Calculated properties

The (001) surface of PdSn4 (Ccce) (9.6 Å film) was studied in DFT (PBEsol) (remark: doubtful: the cells may differ in a second way, such as a distortion that only some of them made, so their differences needn't come from the stated change), where its specific surface energy equals 0.81 J m-2.
Within DFT (LDA), an atomically thin sheet of titanium(III) oxychloride (Pmmn) (1-layer-thick film) (remark: doubtful: it includes the strain energy of another functional's geometry) is found to have a formation enthalpy of -2.65 eV/atom.
Na₄TiSnO₆ (C2) was studied in hybrid DFT (HSE06) (remark: doubtful: it includes the strain energy of another functional's geometry), where its E_mix (ref. Na₂TiO₃ and Na₂SnO₃, both C2/c) equals 21.95 meV atom⁻¹.
Within DFT (PBE), a neutral vacancy on the oxygen sublattice in scheelite-type strontium tungstate (24 atoms/cell) is found to have an average outward relaxation of the first-neighbor shell around the defect of 0.066 Å and a largest displacement of a host atom of 0.246 Å.
Within MACE-MPA-0 (machine-learned potential), Mg3ZnSn2O8 (Pm) is found to have a highest zone-center phonon frequency of the computed cell of 666.2 cm^-1 and an E_mix (ref. Mg₂SnO₄ and Zn₂SnO₄, both Pbam) of 7.192 meV atom⁻¹.
Within DFT (PBE), the (0001) face of hexagonal Mn₃Ga (P6₃/mmc) (film thickness 6.3 Å) (remark: not the ground state; doubtful) is found to have a mean nearest-neighbour (NN) spacing of 2.500 Å, a slab thickness d between the centres of the outermost atoms of 4.877 Å and a minimum atomic pair distance r_min of 2.407 Å.
Within HSEsol, the (11-20) face of Al₄P₂AsSb (R3m) (film thickness 10.0 Å) is found to have a calculated VBM–CBM gap of 0.89 eV.
Within DFT (PBEsol), TaNb3C4 (P-6m2) is found to have a cell length a of 3.680 Å and a c of 8.800 Å.
The (100) face of zirconium titanate (C2/m) (film thickness 10.3 Å) was studied in DFT (PBE), where its mean nearest-neighbour (NN) spacing equals 1.981 Å, its slab thickness d between the centres of the outermost atoms equals 9.107 Å and its minimum atomic pair distance r_min equals 1.919 Å.
Within PET-OMat-S (machine-learned potential), the (100) face of FeB-type titanium monosilicide (Pnma) (film thickness 9.6 Å) is found to have a specific surface energy of 2.27 J m-2.
An atomically thin sheet of ZnCd₃Se₄ (I-42m) (layer count 5) was studied in SevenNet-l3i5+D3(BJ) (machine-learned potential), where its cleavage energy equals 0.47 J m-2.
An atomically thin sheet of germanium monotelluride was studied in LAK, where its calculated widest DOS gap near the Fermi level E_F equals 0.487 eV and its calculated occupied-unoccupied gap equals 0.487 eV.
Within DFT (PBE), Na₄Ta₃SbO₁₂ (P-1) is found to have a formation enthalpy of -2.40 eV/atom.
The (10-11) face of corundum-type titanium sesquioxide (R-3c) (film thickness 8.3 Å) was studied in DFT (PBEsol), where its specific surface energy equals 1.79 J m-2.
Within DFT (PBE), NiIr₃ (Pm-3m) is found to have a density of states N(E) averaged over approximately E_F ± 0.4 eV of 1.489 states/eV per atom, an electron spin polarization in an energy window around E_F of -2.54 %, a largest local spin magnetic moment μ_spin of 0.537 μB and an alloy formation energy referenced to the Fm-3m phases of iridium and nickel of 95.23 meV atom⁻¹.
PdTeSe (P3m1) was studied in DFT (PBEsol), where its formation enthalpy equals -0.36 eV/atom.
The (010) face of Ga₃AlP₃As (Cm) (film thickness 3.9 Å) was studied in DFT (PBEsol), where its calculated VBM–CBM gap equals 1.94 eV.
Within PBE+D3(BJ), an atomically thin sheet of 1T-PtSSe (layer count 2) is found to have a cleavage energy of 0.71 J m-2.
Within DFT (LDA), a phosphorus atom occupying a tellurium lattice site in Cd₃S₂Te (P3m1) (-3% biaxial strain in the (0001) plane (indexed on the ordered cell), 1 in 4) is found to have a cell length a of 4.100 Å, a c of 10.55 Å, a mean distance between the dopant and its 4 nearest neighbours of 2.452 Å and a relative change in mean atomic volume of -1.470 %.
Within DFT (PBE), the (110) face of B2 PtAl (film thickness 10.9 Å) is found to have an electron work function of 4.82 eV.
Within DFT (r2SCAN), fluorite-type nickel disilicide is found to have a calculated VBM–CBM gap of 0.00 eV.
Within DFT (LDA), an atomically thin sheet of orthorhombic germanium monoselenide (layer count 3) is found to have an electron affinity χ of 3.81 eV. As measured, GeSe (Pnma) has an electron affinity of 4.27 eV (ionisation energy less the band gap).
The (110) face of PbSnTe₂ (P4/mmm) (film thickness 6.4 Å) was studied in hybrid DFT (HSE06), where its electron affinity χ equals 3.22 eV.
stannic oxide (P6₄22) was studied in DFT (PBEsol), where its theoretical density equals 3.707 g/cm3, its mean nearest-neighbour (NN) spacing equals 1.929 Å, its cell length a equals 5.968 Å, its c equals 6.567 Å and its average distance between Sn and its 4 nearest neighbours equals 1.929 Å. In the lab, SnO2 (cassiterite, P42/mnm) shows a density of 6.99 g/cm³ (gem-quality mineral).